Task: estimate the r²SCAN result for Na3MgNi4O8 (space group P2/m).
Answer: volume 10 Å³/atom

Task: estimate the r2SCAN+rVV10 result for Na2TiS3 (space group C2/m).
Answer: density 2.74 g/cm³, energy above competing phases -45 meV/atom and cohesive energy 4.25 eV/atom

Task: estimate the HSE06 result for Ac2SeS2 (space group P-3m1).
Answer: theoretical band gap 3.2 eV

Q: What does PBE+U give for CoCrO(AsO4) (space group C2/c)?
A: The largest atomic moment is 2.58 μB, the magnetisation is 0.00 T and the lead of parallel spins over the best other order is -8 meV per magnetic atom.

Q: What does r2SCAN+rVV10 give for double perovskite Cs2NaFeCl6 (space group Fm-3m)?
A: The volume is 27 Å³/atom.
In experiments on it, the volume is 27.64 Å³/atom (300 K, diffraction).

Task: estimate the r2SCAN+U result for MgThO3 (space group Pnma) (nonmagnetic calculation).
Answer: density 8.21 g/cm³

Task: estimate the GGA-PBE result for Cs2CaPdCl6 (space group I4/mmm).
Answer: net magnetic moment 0.0 μB/atom

Q: What does GGA-PBE give for TiNbMo (space group Fmm2)?
A: The density is 7.78 g/cm³, the energy above competing phases is 32 meV/atom, the cohesive energy is 6.23 eV/atom and the states at Fermi level is 1.29 per eV per atom.

Task: estimate the r²SCAN result for Ti5MoSb2 (space group P-4m2).
Answer: bulk modulus 140 GPa

Q: What does HSE06 give for Hg3AuO2Br (space group Cc)?
A: The theoretical band gap is 1.9 eV.

Q: What does r²SCAN give for K2RuInH6 (space group Fm-3m)?
A: The formation energy is -0.1 eV/atom.

Task: estimate the GGA-PBE result for L12 Mg3Sn.
Answer: bulk modulus 43 GPa